Simulation summary

Compound, Space group, Case, Method, Cell volume per atom [Å³/atom], lab value
Ta2CrRu, P4/mmm, -, optB88-vdW, 15.3, -
Mg2CaSb2, P-3m1, -, DFT (PBEsol), 27.9, volume = 28.51 Å³/atom (diffraction)
Cu3La4Ge, Pmm2, +0.8% (001) biaxial strain, DFT (r2SCAN), 25.5, -
Ti4HfS10, C2/m, +1.6% (001) biaxial strain, rVV10, 20.7, -
CsRb2GaF6, P-1, -, DFT (r2SCAN), 19.4, -
Ga4YSr, I-4m2, -, DFT (r2SCAN), 22.8, -
In6Au2AgNi3, R-3, -, PET-MAD-S 1.6 (machine-learned potential), 19.7, -
Cd2Mg2Se3Te, Cm, -, DFT (r2SCAN), 23.3, -
Ga6PNSb4, C222, -, DFT (PBEsol), 23.5, -
BP, P63/mmc, -, PET-OMat-S (machine-learned potential), 10.4, BP (F-43m): volume = 11.68 Å³/atom (diffraction)
BiPtLaO6, P312, -, MACE-MPA-0 (machine-learned potential), 15.0, -
Ru2BaSb2, I4/mmm, -, hybrid DFT (HSE06), 23.9, -
Zn3HgMg2S6, P3m1, -, SevenNet-l3i5 (machine-learned potential), 22.2, -
rocksalt TiN, Fm-3m, +0.5% (001) biaxial strain, DFT (PBEsol), 9.4, unstrained TiN (Fm-3m): volume = 9.49 Å³/atom (diffraction)
AgAlGeSe4, I-4, -, DFT (PBEsol), 24.4, -
PbSnSi6, P-42m, -, DFT (PBEsol), 23.7, -
Au4H4SeS3, Cm, -0.8% (100) biaxial strain, r2SCAN+D3(BJ), 18.5, -
CsLiGeF6, P312, -3% biaxial strain in the (0001) plane, DFT (r2SCAN), 16.0, -
beta1-AlCu3, Fm-3m, uniaxially strained by +2% along [001], PET-OMAD-S (machine-learned potential), 12.0, -
VCrPt4, Pmmm, -, SevenNet-l3i5 (machine-learned potential), 14.5, -
KSnFI2, P21/m, -3% biaxial strain in the (001) plane, DFT-LDA, 28.6, -
Zn8S3Se5, R3m, -, HSEsol, 21.2, -
Zn2BeTe3, P3m1, -, r2SCAN+SOC, 26.6, -
YAl3Si2O10, Pnn2, -, r2SCAN+rVV10, 11.9, -